DFT results

formula  space group  system  functional  remark  result  lab value
AlBN$_2$  P$\bar{6}$m2, No. 187  under an applied pressure of 6 GPa  rVV10  -  volume 11.0 Å³/atom  -
delafossite AgAlO$_2$  R$\bar{3}$m, No. 166  -  GGA-PBEsol  doubtful  signed birefringence (n$_ε$ − n$_ω$) -0.172  -
PtNiGeSi  Pm  -  PET-OMat-S (machine-learned potential)  -  volume 14.5 Å³/atom  -
SnPtS4  P3m1  -  r²SCAN  doubtful: it includes the strain energy of another functional's geometry  formation enthalpy -0.48 eV/atom  -
H$_6$LaO$_6$Y  P$\bar{6}$, No. 174  -  GGA-PBEsol  -  volume 9.2 Å³/atom  -
ordered LiCl$_{0.75}$Br$_{0.25}$  P4/mmm, No. 123  -  PET-MAD-S 1.6 (machine-learned potential)  -  volume 18.3 Å³/atom  -
GaInPSb  R3m, No. 160  -  r²SCAN  -  calculated smallest direct gap 0.363 eV  -
BeLiP  P4/nmm, No. 129  in the LiBeAs lattice  GW (G₀W₀@PBE)  -  calculated band gap 2.04 eV  -
As$_3$Ga$_3$In$_2$P$_2$  Cm, No. 8  (010) biaxial strain, ε = +1.5%  GGA-PBEsol  -  volume 24.1 Å³/atom  -
1T'-TaTe$_2$  C2/m, No. 12  uniaxial strain ε = -4.5% along [100]  PBE+D3(BJ)  -  volume 24.6 Å³/atom  unstrained TaTe2 (C2/m): volume = 26.32 Å³/atom (diffraction)
Hf3ZrSe8  Amm2  -0.5% biaxial strain in the (001) plane  r²SCAN  -  calculated smallest direct gap 0.559 eV  -
CsCl-type CoFe  -  -  RPBE  -  net magnetic moment μ 2.21 μ_B/atom  net moment = 2.42 μB/atom (at room temperature, by vibrating sample magnetometry, on an annealed powder)
Pd2Ni6Ge7Si  Pm  -  rSCAN  doubtful: it includes the strain energy of another functional's geometry  formation enthalpy -0.31 eV/atom  -
RbTaO3  Amm2  -  HSE  -  calculated band gap 3.79 eV  -
double perovskite Ba$_2$MgO$_6$Te  -  in the MgPb$_2$TeO$_6$ lattice  GGA-PBEsol  -  conduction-band effective mass 0.37 mₑ  -
Ruddlesden-Popper O$_4$Sr$_2$Ti  I4/mmm, No. 139  (110) biaxial strain, ε = -1%  GGA-PBE  -  strain energy 2.465 meV per atom; mean in-plane normal stress in the tension-positive convention -2.676 GPa  -